Compound	Symmetry	Case	expt.	Functional	Remark	Highest phonon wavenumber at q = 0 (without LO–TO splitting) [cm-1]
CoNi3Cu8	Pm-3m	-	-	SevenNet-0 (machine-learned potential)	without LO-TO splitting	280
Heusler FeCo2In	Fm-3m, #225	P = 6 GPa	-	PBEsol	without LO-TO splitting	260
LiDy4MnCd2	R-3m, #166	-	-	SevenNet-l3i5 (machine-learned potential)	without LO-TO splitting	214
cubic AlN	F-43m, #216	+1.5% [111] uniaxial strain	AlN (F-43m): highest zone-centre phonon = 646 cm⁻¹ (film, infrared spectroscopic ellipsometry)	PBE	without LO-TO splitting	637
InBNSb	P3m1	+2.4% biaxial strain in the (0001) plane	-	vdW-DF-C09	without LO-TO splitting	830
MoSTe	R3m	+2.4% biaxial strain in the (0001) plane	-	SevenNet-0+D3(BJ) (machine-learned potential)	without LO-TO splitting	342
orthorhombic RuB2	-	-0.8% [100] uniaxial strain	-	PBEsol	without LO-TO splitting	843
4H-SiC	-	(0001) in-plane biaxial strain of -1.5%	unstrained SiC (3C (zinc blende), F-43m): highest zone-centre phonon = 797.5 cm⁻¹ (292 K, FTIR reflectance)	PBE	without LO-TO splitting	910
GaAlAsSb	Pmm2, #25	cell parameters taken from GaAlPSb	-	PET-MAD-S 1.6 (machine-learned potential)	without LO-TO splitting	367
fluorite-type PtSn2	-	(001) in-plane biaxial strain of -0.8%	-	PET-OMat-S (machine-learned potential)	without LO-TO splitting	134
GaN	P6_3/mmc, #194	cell parameters taken from AlN	unstrained GaN (F-43m): highest zone-centre phonon = 552 cm⁻¹	PBE	without LO-TO splitting	664
anatase HfO2	I41/amd	-	HfO2 (P21/c): highest zone-centre phonon = 773 cm⁻¹ (Raman scattering)	rev-vdW-DF2	without LO-TO splitting	649